According to PBE0, orthorhombic B4P3Sb (Amm2) (-0.75% uniaxial strain along [100]) has a calculated minimum vertical band gap of 1.899 eV. At the DFT-HSE06 level, tetragonal AlBP2 (P-4m2) (-0.5% uniaxial strain along [110]) shows a calculated minimum vertical band gap of 1.538 eV. According to TASK, Cd4HgS4Te (Imm2) has a calculated minimum vertical band gap of 1.394 eV. At the sX-LDA level, orthorhombic Cd2Mg2S3Se (Pmm2) (at 1 GPa) shows a calculated minimum vertical band gap of 2.383 eV. According to HSEsol, wurtzite ZnTe (P63mc) has a calculated minimum vertical band gap of 2.134 eV. In the lab, ZnTe (P63mc) shows a band gap of 2.3 eV (nanostructure, micro-photoluminescence of single nanowires at room temperature). At the GW (G0W0@PBE) level, Zn3S2Se (P3m1) (+3% biaxial strain in the (0001) plane) shows a calculated minimum vertical band gap of 2.574 eV. At the DFT (LDA) level, monoclinic ClO2Rb (C2/c) shows a calculated minimum vertical band gap of 2.675 eV. At the DFT-r2SCAN level, Ba3Sn2O7 (Cmmm) shows a calculated minimum vertical band gap of 2.643 eV. According to evGW0@r2SCAN, orthorhombic HfK2Na2Te4 (C222) has a calculated minimum vertical band gap of 3.797 eV. At the mBJ level, Na3AsSe4 (I-43m) (on the lattice of Na3PSe4) shows a calculated minimum vertical band gap of 1.501 eV. According to r2SCANh, orthorhombic CaO3Si (Cmcm) has a calculated minimum vertical band gap of 5.377 eV. At the B3LYP+SOC level, Ca2Ta2O7 (Fd-3m) (-1.5% uniaxial strain along [111]) shows a calculated minimum vertical band gap of 3.992 eV, a strain energy per atom of 2.612 meV atom⁻¹ and a uniaxial stress (tension positive) of -4.245 GPa. At the HSE06+D3(BJ) level, monoclinic S3Se2TeZr3 (Cm) (+1.5% biaxial strain in the (001) plane) shows a calculated minimum vertical band gap of 0.958 eV. According to TASK, orthorhombic S3Sc2 (Immm) has a calculated minimum vertical band gap of 2.477 eV. In the lab, S3Sc2 (Fddd) shows an optical gap of 2.53 eV (at an unstated temperature, by diffuse reflectance, on a powder). At the DFT-HSE06 level, rhombohedral O2SrZn (R-3m) (+2% biaxial strain in the (10-10) plane) shows a calculated minimum vertical band gap of 4.362 eV. When O2SrZn (Pnma) is measured, the band gap is 3.95 eV (nanostructure, optical absorption edge). According to DFT-HSE06, HfPb2GeO8 (Cmm2) has a calculated minimum vertical band gap of 1.776 eV.